DFT results

Formula & Symmetry & System & Functional & Computed band gap [eV] & expt. \\
\hline
α-ferrous sulfate & - & +1.2% uniaxial strain along [100] & LDA+U & 3.8 & - \\
Al$_2$ScInN$_4$ & No. 10 & +2.4% uniaxial strain along [001] & PBE0 & 3.7 & - \\
Sc2InAlN4 & R-3m & R-3m order with 40% unlike pairs & r2SCAN & 1.8 & - \\
SnO (tin monoxide) & No. 31 & - & HSE06@PBE & 2.2 & SnO (P4/nmm): band gap = 0.7 eV \\
Sn$_2$PtS$_5$Se & No. 156 & +1% uniaxial strain along [0001] & HSE06@PBE & 1.2 & - \\
ZnGa$_2$ & No. 140 & - & LDA & 0.0 & - \\
WReS$_4$ & - & nanosheet & HSE06 & 0.0 & - \\
15R-zinc sulfide & - & started as R3m (form 2) & PBEsol & 2.4 & ZnS (phase not stated): band gap = 3.6 eV (300 K) \\